Calculated properties

rhombohedral Mn3PtN (R-3m), pressure: 16 GPa; SevenNet-0 (machine-learned potential); atomic volume: 10.1 A^3/atom [experimental value: Mn3PtN (Pm-3m) at ambient pressure: volume 12.53 Å³/atom (diffraction)]